The (110) face of aluminum antimonide AlSb (8.8 Å slab) was studied in rVV10, where its calculated band gap equals 0.9 eV. When bulk AlSb (zincblende, F-43m) is measured, the band gap is 1.6 eV (0 K).

Within r²SCAN, the (001) face of tin sulfide SnS2 in Fd-3m, cubic (7.8 Å slab) is found to have an electron affinity of 4.9 eV. Experimentally, SnS2 (2H polytype, hexagonal layered, P-3m1) has an electron affinity of 4.16 eV (single crystal, (001) face, 300 K, IPES and XPS secondary electron cut-off).

P substituting for C (next to 3 Si and 1 Sn) in Sn2Si3C4Ge in P3m1 (1 in 16) was studied in GGA-PBE, where its lattice constant a equals 3.480 Å, its lattice constant c equals 14.50 Å, its mean distance from the doped site to its 4 nearest neighbours equals 2.435 Å and its change in volume per atom equals 2.827 %.

O14P4TiV in P1, triclinic was studied in HSE03, where its calculated band gap equals 2.6 eV.

Within HSEsol, a (100) film of Ba2SnPbO6 (about 9 Å thick) is found to have an electron affinity of 5.3 eV.

Within GGA-PBE, the (100) face of t-O2Zr (8.9 Å slab) is found to have an ionization energy of 5.0 eV.

The (110) face of ordered Sc0.5Al0.5N in P4/mmm, tetragonal (8.6 Å slab) was studied in r²SCAN, where its electron affinity equals 1.9 eV.

ordered Hf0.25Ti0.75O2 in Cmmm, orthorhombic was studied in HSEsol, where its calculated band gap equals 3.3 eV.

Within r²SCAN, the (11-20) face of ordered Ga0.5Al0.5N in P3m1, trigonal (9.5 Å slab) (remark: doubtful: it includes the strain energy of another functional's geometry) is found to have a surface energy of 2.2 J/m².

Within r²SCAN, a (110)-oriented film of Cu-Sn compound CuSn4 (ca. 8 Å thick) is found to have a calculated band gap of 0.0 eV.

Within PBE0@PBE, the (001) face of α-cristobalite O2Si (5.3 Å slab) is found to have an electron affinity of 3.8 eV. In experiments on O2Si (amorphous), the electron affinity is 0.9 eV (300 K, approximate).

Within MACE-MPA-0+D3(BJ) (machine-learned potential), the sodium tin nitride NaSnN in P63mc, hexagonal is found to have a volume of 17 Å³ per atom. Measurements on it find a volume of 17.44 Å³/atom (220 K, diffraction).

Within PET-MAD-S 1.6+D3(BJ) (machine-learned potential), the indium aluminum gallium nitride InAl4GaN6 in P1, triclinic is found to have a shear modulus (Hill average) of 112.1 GPa, a Young's modulus (Hill average) of 281.9 GPa, a highest zone-centre vibration of the computed cell of 764.3 cm⁻¹, an energy of mixing from InGa5N6 and InAl5N6 in the R3 structure of -2.942 meV/atom, a Poisson's ratio (Hill average) of 0.258 and a Vickers hardness (empirical estimate) of 16.92 GPa.

Within GGA-PBEsol, ordered Mg0.75Zn0.25F2 in Immm, orthorhombic is found to have an electron effective mass of 0.52 electron masses.

Within GGA-PBEsol, ordered InBr0.5I0.5 in C2/m, monoclinic is found to have a mean distance from Br to its 5 nearest neighbours of 3.183 Å.

The (010) face of cubic PdSe2 (6.3 Å slab) was studied in GGA-PBE, where its density of states within about 0.2 eV of the Fermi level equals 0.249 states/eV per atom.